DFT results

At the PET-OMAD-S+D3(BJ) (machine-learned potential) level, tetragonal Al$_2$PAs (P$\bar{4}$m2) shows a bulk modulus of 80 GPa.
At the MACE-MPA-0 (machine-learned potential) level, monoclinic SnTiZr$_2$Te$_8$ (P2/m) shows an atomic volume of 33.4 A^3/atom.
At the SevenNet-0 (machine-learned potential) level, FeB-type HfSi (-0.5% uniaxial strain along [100]) shows an atomic volume of 17.2 A^3/atom. Measurements on unstrained HfSi (Pnma) find a volume of 16.97 Å³/atom (diffraction).
At the GGA-PBEsol level, LaPd3B (Pm-3m) (at 16 GPa) shows an electronic density of states near the Fermi level (within about 0.2 eV) of 0.901 states/eV per atom.
According to PBE+D3(BJ), Bi2Te3-type In2Te3 (R-3m) (on the lattice of Sb2Te3) has an electronic density of states near the Fermi level (within about 0.2 eV) of 0.326 states/eV per atom.
At the GGA-PBEsol level, trigonal InBNP (P3m1) (-0.8% biaxial strain in the (0001) plane) shows a lowest optical phonon frequency at Γ (imaginary shown as negative) of 127.7 1/cm.
According to GGA-PBE, orthorhombic TaKO$_3$ (Amm2) (remark: without LO-TO splitting) has a highest Γ-point phonon frequency of 518 1/cm. As measured, TaKO3 (phase not stated) has a highest zone-centre phonon of 830 cm⁻¹ (80 K, LO4 mode, differential Raman).
At the PBEsol+D3(BJ) level, monoclinic Au$_2$AsPO$_8$ (C2) shows an electron effective mass of 2.95 m_e.
According to PET-MAD-S 1.6 (machine-learned potential), orthorhombic MoW$_2$C$_2$Si (Amm2) (+4.5% shear strain between [001] and [010]) has an energy difference ΔE with respect to the unstrained lattice of 2.782 meV/atom and a σ$_{shear}$ of 1.854 GPa.
According to PET-MAD-S 1.6 (machine-learned potential), tetragonal CuNaSe (P4/nmm) has an atomic volume of 18.6 A^3/atom. Experiment gives it a volume of 19.11 Å³/atom (diffraction).
At the PBE+D3(BJ) level, trigonal GaInS$_2$ (P$\bar{3}$m1) (+1.5% biaxial strain in the (0001) plane, other dimensions held) shows a mean nearest-neighbor separation of 2.457 angstrom, a smallest first-neighbour distance of gallium of 2.404 angstrom and a longest Ga–X distance (X = first-shell neighbor) of 2.632 angstrom.
At the PBE+D3(BJ) level, rhombohedral BiSb$_3$S$_2$Te$_4$ (R3m) shows a lowest optical phonon frequency at Γ (imaginary shown as negative) of 20.54 1/cm.
At the GGA-PBEsol level, monoclinic MoTiMn$_2$O$_7$ (Cm) shows a total magnetic moment per atom of 0.91 Bohr magnetons per atom.
According to HSE, orthorhombic TiCaO$_3$ (Amm2) has a calculated minimum vertical band gap of 4.491 eV. As measured, TiCaO3 (orthorhombic perovskite, Pnma) has a smallest direct gap of 3.5 eV (Gamma-Gamma, approximate).
At the SevenNet-l3i5 (machine-learned potential) level, CaH2GeO4 (I-42d) (remark: without LO-TO splitting) shows a highest Γ-point phonon frequency of 1416 1/cm.
According to PET-OMat-S (machine-learned potential), orthorhombic InSc$_4$N$_5$ (Immm) (+0.8% biaxial strain in the (010) plane) has an energy difference ΔE with respect to the unstrained lattice of 1.692 meV/atom and a mean biaxial stress (tension positive) of 2.818 GPa.
At the LDA level, rhombohedral NbKO$_3$ (R3m) shows an atomic volume of 12.5 A^3/atom. In the lab, NbKO3 (P4mm) shows a volume of 12.98 Å³/atom (diffraction).
According to LDA (VWN), CrNbS4 (P-6m2) (remark: doubtful) has an electronic density of states near the Fermi level (within about 0.2 eV) of 0.488 states/eV per atom.
According to GGA-PBEsol, rhombohedral Sb (R$\bar{3}$m) (-2.4% biaxial strain in the (0001) plane) has a unit-cell edge length a of 4.221 angstrom, a cell length c of 11.35 angstrom, a calculated density of 6.928 g/cm3, a mean nearest-neighbor separation of 2.913 angstrom, a smallest first-neighbour distance of antimony of 2.913 angstrom and a longest Sb–X distance (X = first-shell neighbor) of 3.274 angstrom. Experiment gives unstrained Sb (grey, rhombohedral, R-3m) a = 4.308 Å. Experiment gives unstrained Sb (rhombohedral, R-3m) a density of 6.7 g/cm³ (293 K).
According to GGA-PBEsol, rhombohedral CdPbSeTe (R3m) (+1.5% uniaxial strain along [11-20]) has a calculated energy gap of 0.00 eV.
At the mBJ level, monoclinic HfGe$_2$SiO$_8$ (C2) shows an electron effective mass of 0.85 m_e.
According to PET-OMAD-S (machine-learned potential), hexagonal-diamond Ge has a G$_H$ of 41.93 GPa, an E$_{Hill}$ of 102.1 GPa, an elastic constant C$_{11}$ of 120.2 GPa, an elastic constant C$_{12}$ of 33.39 GPa, an elastic constant C$_{13}$ of 26.67 GPa and an elastic constant C$_{33}$ of 127.7 GPa. Experimentally, Ge (Fd-3m) has a shear modulus of 52 GPa (300 K) and a Young's modulus of 129 GPa.
According to r2SCAN+D4, hexagonal CuLu$_3$S$_3$Te$_2$ (P$\bar{6}$2m) (+3% biaxial strain in the (10-10) plane, other dimensions held) has a calculated minimum vertical band gap of 1.836 eV.
According to GGA-PBEsol, Li2SiO3 (Cmc21) has an atomic volume of 9.8 A^3/atom. Experimentally, it has a volume of 9.83 Å³/atom (298 K, diffraction).
According to PET-MAD-S 1.6 (machine-learned potential), tetragonal Mg$_2$TlRbF$_6$ (P4/mmm) (remark: without LO-TO splitting) has a highest Γ-point phonon frequency of 435 1/cm.
According to PBE+D3(BJ), tetragonal PbCaF$_4$ (P4/nmm) has an E$_{form}$ of -2.99 eV atom⁻¹.
According to MACE-MPA-0 (machine-learned potential), trigonal Zr$_2$HfPb$_3$S$_9$ (P3m1) (remark: without LO-TO splitting) has a highest Γ-point phonon frequency of 383 1/cm.
According to GGA-PBEsol, tetragonal ZnCu$_2$O$_4$ (I4$_1$/a) has a calculated energy gap of 0.00 eV.
According to TPSS, cubic Sn (Fd$\bar{3}$m) (at 8 GPa) (remark: doubtful: the gap is so narrow that the bands may be crossed or inverted) has a calculated minimum vertical band gap of 0.084 eV. Measurements on Sn (Fd-3m) at ambient pressure find a band gap of 0 eV (at an unstated temperature).
According to GGA-PBEsol, orthorhombic Al$_8$CuNiIr$_2$ (C222) has an atomic volume of 14.9 A^3/atom.
According to r²SCAN, rhombohedral Al$_4$PAs$_2$Sb (R3m) (+1% uniaxial strain along [0001], other dimensions held) has an energy difference ΔE with respect to the unstrained lattice of 1.102 meV/atom and a uniaxial stress (+ tensile, − compressive) of 1.468 GPa.
According to revTPSS, rhombohedral PtIr (R$\bar{3}$m) has an electronic density of states near the Fermi level (within about 0.2 eV) of 1.286 states/eV per atom, a mean Fermi speed of 4.956 10⁵ m/s and a relative total energy (Cmmm phase taken as zero) of -146.4 meV/atom.